Calculated properties

Crystal	Symmetry	Method	Remark	Result	experiment
Ba3Cu2Ga	P63/mmc	r2SCAN	the magnetic order is undecided	largest atomic magnetic moment 0.22 μB; magnetic polarization J 0.00 T; magnitude of the spin polarisation of the Fermi-level density of states 0.00 %; FM stabilisation energy against the most favourable competing order -2 meV per magnetic atom	-
h-YMnO3	P63cm, No. 185	r2SCAN	the magnetic order is undecided	largest atomic magnetic moment 3.17 μB; magnetic polarization J 0.25 T; FM stabilisation energy against the most favourable competing order -39 meV per magnetic atom	ordered moment = 2.9 μB (hexagonal, for Mn, 30 K, neutron powder diffraction); YMnO3 (hexagonal, P63cm): saturation moment per atom = 0.04 μB (in a saturating field, average per Mn over oxygen-deficient strained film on Al2O3 with coexisting ferromagnetic and antiferromagnetic regions, SQUID magnetometry)
Ba5TbTe3	P63/mmc, No. 194	r2SCAN	4f moments left out; the magnetic order is undecided	largest atomic magnetic moment 0.08 μB; magnetic polarization J 0.03 T; magnitude of the spin polarisation of the Fermi-level density of states 97 %	-
Mn7As3	Cmcm, No. 63	r2SCAN+rVV10	-	largest atomic magnetic moment 3.93 μB; magnetic polarization J 0.00 T; magnitude of the spin polarisation of the Fermi-level density of states 0.00 %	-
Cr2WSe5	P-3, No. 147	r2SCAN+rVV10	the magnetic order is undecided	largest atomic magnetic moment 3.05 μB; magnetic polarization J 0.42 T; magnitude of the spin polarisation of the Fermi-level density of states 70 %; FM stabilisation energy against the most favourable competing order 0.0 meV per magnetic atom	-
Ti2VRu6Ge3	I4/mmm, No. 139	PBEsol	the magnetic order is undecided	largest atomic magnetic moment 0.89 μB; magnetic polarization J 0.00 T; magnitude of the spin polarisation of the Fermi-level density of states 0.00 %; FM stabilisation energy against the most favourable competing order -1 meV per magnetic atom	-
Fe2PdSb6	P21/c, No. 14	r2SCAN	-	largest atomic magnetic moment 1.64 μB; magnetic polarization J 0.00 T; magnitude of the spin polarisation of the Fermi-level density of states 0.00 %; FM stabilisation energy against the most favourable competing order -53 meV per magnetic atom	-
Na2OsF7	P1	r2SCAN	the magnetic order is undecided	largest atomic magnetic moment 1.41 μB; magnetic polarization J 0.00 T; FM stabilisation energy against the most favourable competing order -1 meV per magnetic atom	-
TiAlAs2	P3m1, No. 156	r2SCAN+rVV10	-	largest atomic magnetic moment 1.01 μB; magnetic polarization J 0.00 T; magnitude of the spin polarisation of the Fermi-level density of states 0.00 %; FM stabilisation energy against the most favourable competing order -30 meV per magnetic atom	-
FePtGe2	Pmc21, No. 26	r2SCAN	-	largest atomic magnetic moment 2.13 μB; magnetic polarization J 0.00 T; magnitude of the spin polarisation of the Fermi-level density of states 0.00 %; FM stabilisation energy against the most favourable competing order -26 meV per magnetic atom	-
Ti3C	P-3m1, No. 164	r2SCAN	-	largest atomic magnetic moment 0.96 μB; magnetic polarization J 0.00 T; magnitude of the spin polarisation of the Fermi-level density of states 0.00 %; FM stabilisation energy against the most favourable competing order -33.6 meV per magnetic atom	-
Ba4MnFeHfTaO11F	P42/mmc, No. 131	r2SCAN	-	largest atomic magnetic moment 3.84 μB; magnetic polarization J 0.00 T; FM stabilisation energy against the most favourable competing order -48.9 meV per magnetic atom	-
CaCu3Co2Ge2O12	Pn-3, No. 201	r2SCAN	-	largest atomic magnetic moment 0.53 μB; magnetic polarization J 0.06 T; magnitude of the spin polarisation of the Fermi-level density of states 70 %; FM stabilisation energy against the most favourable competing order 123.7 meV per magnetic atom	-
Bi7CoAl4O18	P1, No. 1	r2SCAN+rVV10	-	largest atomic magnetic moment 2.70 μB; magnetic polarization J 0.00 T	-
Fe2O(PO4)	C2/c, No. 15	HSE06	-	largest atomic magnetic moment 3.96 μB; magnetic polarization J 0.00 T; FM stabilisation energy against the most favourable competing order -55 meV per magnetic atom	Fe2O(PO4) (Pnma): ordered moment = 4.22 μB (for Fe, the larger of two iron sites, at 12.1 K)
SrCoSb2S5	P21/c	r2SCAN	-	largest atomic magnetic moment 2.34 μB; magnetic polarization J 0.00 T; FM stabilisation energy against the most favourable competing order -60 meV per magnetic atom	-